First-principles data

tetragonal Ba₂Nd₂Cd₂H (P4̄m2) by r2SCAN+rVV10 => volume 32 Å³/atom
Cs2RbTh6Ga14 (P6/mmm) by r2SCAN+rVV10 => formation energy -0.6 eV/atom
trigonal LiHf₂N₃ (P3̄m1), (0001) facet by PBEsol (remark: may be polar) => surface energy 1.9 J/m2
orthorhombic Al₄PS₂Br₅ (Cmc2₁), Br monovacancy by the study of a defect in DD-RSH-CAM (with r2SCAN+rVV10's lattice and size correction) => defect's deepest level by DD-RSH-CAM, from the nearer band edge 2.05 eV
Mg5Ag9 (Cm), no spin by r²SCAN => volume 18 Å³/atom
MgTiGa2B3 (P-3m1) by r²SCAN => formation energy -0.5 eV/atom
orthorhombic ScOBr (Pnma) by a learned potential, on a structure that the potential relaxed and DFT didn't => volume by a learned potential, on a structure that it relaxed and DFT didn't 20.93 Å³ per atom, formation energy by a learned potential, on a structure that it relaxed and DFT didn't -3.069 eV per atom, energy above rivals by a learned potential, on a structure that it relaxed and DFT didn't 50 meV per atom; vs observed: ScOBr (Pmmn): volume = 20.36 Å³/atom (293 K, diffraction)
triclinic Cu₉O₁₀ (P1̄) by r2SCAN+U+rVV10 => density 6.06 g/cm³, energy above competing phases 59 meV/atom, states at Fermi level 0.12 per eV per atom